Computed values

HSE06 gives MgSc2Ir in P4/mmm, #123 a density of states within about 0.2 eV of the Fermi level of 0.339 states/eV per atom and a mean Fermi velocity of 6.918 10⁵ m/s. r²SCAN+rVV10 predicts that Co3AgPd2Sb6 in R-3 has a volume of 18.7 Å³/atom. LDA gives Hg3GeO4 in P1, #1 (biaxial ε_∥ = -1.5%, (100) plane) a calculated band gap of 1.72 eV. PBEsol predicts that MoCo3 in R-3m, #166 has a density of states within about 0.4 eV of the Fermi level of 0.933 states/eV per atom, a spin polarisation near the Fermi level of -2.44 % and a largest spin moment on one atom of 0.271 μB. vdW-DF2 gives Zr2PtRu3Si4 in P-4m2 a formation energy of -0.50 eV/atom. r2SCAN gives W2B in I4/mcm, #140 ([001]–[100] shear strain: +3.6%) a density of states within about 0.2 eV of the Fermi level of 0.517 states/eV per atom, an energy relative to the unstrained cell of 8.292 meV/atom and a shear stress of 6.015 GPa. r2SCAN predicts that MgHf2Ni9 in P4/mmm, #123 (biaxial ε_∥ = +0.8%, (001) plane) has a strain normal to the (001) plane of -0.858 %. rSCAN gives Co3Ir3Al5Ge in Cmm2, #35 a magnetic moment of 0.17 μB/atom. PBEsol gives Hf2Rh3 in I4/mmm, #139 a volume of 16.2 Å³/atom. In the lab, Ti2GaN (P63/mmc) shows a = 3 Å and a density of 5.75 g/cm³ (hexagonal, from lattice parameters). r2SCAN predicts that Ti2GaN MAX phase has a lattice constant a of 2.997 Å, a lattice constant c of 13.25 Å, a density of 5.782 g/cm³, a mean distance to the nearest neighbour of 2.252 Å, a shortest distance from N to its first shell of neighbours of 2.080 Å and a longest distance from N to its first shell of neighbours of 2.080 Å. r2SCAN gives CaCu4P2 in R-3m, #166 a reflectance at 589 nm of 45.13 %, a refractive index at 589 nm of 3.679, an extinction coefficient at 589 nm of 2.220, a refractive index at 193 nm of 1.772 and an extinction coefficient at 193 nm of 1.736. r2SCAN gives Cu3Co4Ru in Cm, #8 a volume of 11.6 Å³/atom. r²SCAN+rVV10 gives Pb2ZnO2Cl2 in C2/m, #12 (biaxial ε_∥ = +3%, (001) plane) a lattice constant a of 11.84 Å, a lattice constant b of 3.904 Å, a lattice constant c of 7.354 Å, a density of 6.803 g/cm³, a mean distance to the nearest neighbour of 2.261 Å and a shortest distance from Cl to its first shell of neighbours of 2.681 Å. PBEsol predicts that TaNi2Al5 in I4/mmm, #139 (under 6 GPa pressure) has a density of states within about 0.2 eV of the Fermi level of 0.284 states/eV per atom, a shear modulus (Hill average) of 101.4 GPa, a Young's modulus (Hill average) of 254.8 GPa, an elastic constant C11 of 302.4 GPa, an elastic constant C12 of 91.24 GPa and an elastic constant C13 of 129.4 GPa. When Ba2MnMoO6 (Fm-3m) is measured, the ordered moment is 4.04 μB (cubic rock-salt-ordered double perovskite, powder, for Mn, neutron diffraction). LDA+U gives Ba2MnMoO6 in Fm-3m, #225 (remark: doubtful: the result may owe much to the strain of another method's geometry) a largest spin moment on one atom of 4.274 μB. HSE06 gives LuHfZr2N4 in P2/m a volume of 12.1 Å³/atom. GAM predicts that SnSi5 in R32 (on the lattice of GeSi5) has a calculated smallest direct gap of 1.122 eV. DD-r²SCANH predicts that SrGeP2O8 in C2/m (+2.4% biaxial strain in the (001) plane, other dimensions held) has a calculated smallest direct gap of 8.334 eV and a median energy of the optical transitions of 16.54 eV. r2SCAN gives Co2PtPd in P4/mmm, #123 (NSP calculation) a density of states within about 0.4 eV of the Fermi level of 2.086 states/eV per atom. PBEsol predicts that Sc2Al3BN6 in R3, #146 (biaxial ε_∥ = +3%, (0001) plane) has a strain normal to the (0001) plane of -3.723 %. HSEsol predicts that Mn6Fe3Co2Ni in Cc, #9 (remark: doubtful: it includes the strain energy of another functional's geometry) has an energy relative to the Cm order with 67% unlike pairs of 0.079 meV/atom. RPA@r²SCAN predicts that WPd3 in P4/mmm, #123 has a formation energy of -0.05 eV/atom. r2SCAN gives MoNi2Cu in P4/mmm a density of states within about 0.2 eV of the Fermi level of 0.700 states/eV per atom and a mean Fermi velocity of 3.835 10⁵ m/s. HSE06 gives In8As7Sb in P-4m2 (+1.2% biaxial strain in the (001) plane) a calculated band gap of 0.15 eV.